rhombohedral FeBi2Se4 in #166, 2D sheet, N = 2 layers / LDA / work function φ 5.1 eV
trigonal InGaN2 in #156 / HSE06@PBE / theoretical bandgap 1.2 eV [expt.: In0.5Ga0.5N (alloy, wurtzite, P63mc): band gap = 1.75 eV (film, 295 K, optical absorption)]
HfZrO4 in Pc / HSE06@PBE / theoretical bandgap 5.9 eV
Nb3SnS8, 2D sheet / r2SCAN / work function φ 5.6 eV